With r²SCAN+rVV10, we obtain for hexagonal molybdenum monophosphide a volume of 14.3 Å³ per atom. When MoP (P-6m2) is measured, the volume is 14.35 Å³/atom (diffraction). Calculations on trigonal HfTi3Nb2N6 (space group P3m1) (under 4 GPa) with CHGNet 0.3.0 (machine-learned potential) yield a volume of 10.2 Å³ per atom. With DFT (PBEsol), we obtain for orthorhombic NbWMoSi6 (space group Fmm2) (biaxial ε∥ = +2.4%, (001) plane) a volume of 14.2 Å³ per atom. Calculations on monoclinic CoPd2Ni3 (space group C2) (uniaxial [001] strain of -2%) with EAM (force field) yield a volume of 12.5 Å³ per atom. With MACE-MPA-0 (machine-learned potential), we obtain for BaSrHfSnO6 (space group Pmmm) a volume of 14.4 Å³ per atom. Calculations on rock-salt lithium chloride (space group Fm-3m) (uniaxial [111] strain of -1%) with DFT (r2SCAN) (remark: doubtful) yield a volume of 16.7 Å³ per atom. Experiment gives unstrained LiCl (Fm-3m) a volume of 17.00 Å³/atom (diffraction). With DFT (PBE), we obtain for Ca2TiSiO6 (space group Fm-3m) (+2.4% uniaxial strain along [001]) a volume of 10.6 Å³ per atom. Measurements on unstrained Ca2TiSiO6 (Fm-3m) find a volume of 10.17 Å³/atom (diffraction). Calculations on orthorhombic YSc2InN4 (space group Pmm2) with PET-OMat-S+D3(BJ) (machine-learned potential) yield a volume of 12.4 Å³ per atom. Calculations on tetragonal ordered CdS0.5Te0.5 (space group P-4m2) (biaxial ε∥ = +1.5%, (110) plane) with DFT (PBE) yield a volume of 31.2 Å³ per atom. Calculations on orthorhombic SnCd2F6 (space group Cmmm) with PET-MAD-S 1.6 (machine-learned potential) yield a volume of 14.0 Å³ per atom. Calculations on Ni2PtCuAl2 (space group P-4m2) (at 5 GPa) with DFT (r2SCAN) yield a volume of 14.6 Å³ per atom. With DFT (PBEsol), we obtain for tetragonal ordered Si0.5Ge0.5 (space group I-4m2) a volume of 21.3 Å³ per atom. With PET-MAD-S 1.6 (machine-learned potential), we obtain for rhombohedral La2PbHfO6 (space group R-3) (biaxial ε∥ = -1.5%, (0001) plane) a volume of 15.9 Å³ per atom. Calculations on orthorhombic Al7N2P3As2 (space group Imm2) with PW91 yield a volume of 18.2 Å³ per atom. Calculations on monoclinic Ga2AlSb3 (space group Cm) with MACE-MPA-0 (machine-learned potential) yield a volume of 29.8 Å³ per atom. Calculations on rhombohedral ScAlO3 (scandium orthoaluminate) (space group R32) (under 8 GPa) with MACE-MPA-0 (machine-learned potential) yield a volume of 9.9 Å³ per atom. Experimentally, ScAlO3 (Pnma) at ambient pressure has a volume of 9.30 Å³/atom (293 K, diffraction).